First-principles data

CoPt2 (I4/mcm)
functional: PBE
mass per unit volume: 17.05 g/cm^3
energy above the convex hull of competing phases: 156 meV/atom
cohesive energy per atom: 5.28 eV atom⁻¹
N(EF): 1.20 per eV per atom

LaZnIn (P6_3/mmc)
functional: r2SCAN
atomic volume: 25.9 Å^3/atom

spinel CuCr2S4
functional: r2SCAN
maximum on-site magnetic moment: 2.68 μ_B
magnetic polarization J: 0.50 T
absolute DOS spin polarization at EF: 61 %
energetic preference for ferromagnetism over the lowest-lying alternative ordering: 42 meV per magnetic atom
measured: saturation moment per atom 0.6571 μB (polycrystal, 4.2 K, pendulum magnetometer)

titanite (CaTiSiO5) (C2/c)
functional: r2SCAN
ΔHf: -3.33 eV atom⁻¹
measured: CaTiSiO5 (titanite, P21/c): formation enthalpy -2603 kJ/mol, or -3.3723 eV/atom (298 K)

PbPtCl6 (F-43m)
functional: r2SCAN
atomic volume: 26.4 Å^3/atom

ZrCo2Be (R-3m), no spin
functional: PBE
ΔHf: -0.17 eV atom⁻¹

ZnSc2Se4 spinel
functional: r2SCAN+rVV10
atomic volume: 23.5 Å^3/atom

Rb7Pt6Sb4 (R-3m)
functional: r2SCAN
mass per unit volume: 7.23 g/cm^3
cohesive energy per atom: 3.34 eV atom⁻¹
N(EF): 0.46 per eV per atom

Mg9B2N8 (P6_3/mmc)
functional: r2SCANh
calculated energy gap: 2.58 eV

RbLi2InBr4 (Amm2)
functional: r2SCAN+rVV10
mass per unit volume: 3.73 g/cm^3
energy above the convex hull of competing phases: 32 meV/atom
cohesive energy per atom: 3.10 eV atom⁻¹

La2SnTe3 (P4_2/nmc)
functional: HSEsol
magnetic moment per atom: 0.00 Bohr magnetons per atom

Be2GaPTe2 (P63mc)
functional: r2SCAN
atomic volume: 21.8 Å^3/atom

HgAl2O4 (P2_12_12_1)
functional: r2SCAN
mass per unit volume: 5.70 g/cm^3
energy above the convex hull of competing phases: 95 meV/atom
cohesive energy per atom: 5.11 eV atom⁻¹

Mn2TaSi (Fm-3m)
functional: PBE
atomic volume: 12.6 Å^3/atom

TaV2B2 (P4/mbm)
functional: r2SCAN
shear modulus of elasticity: 204 GPa
elastic modulus: 490 GPa

MoS2 (R-3m)
functional: r2SCAN+rVV10
magnetic moment per atom: 0.00 Bohr magnetons per atom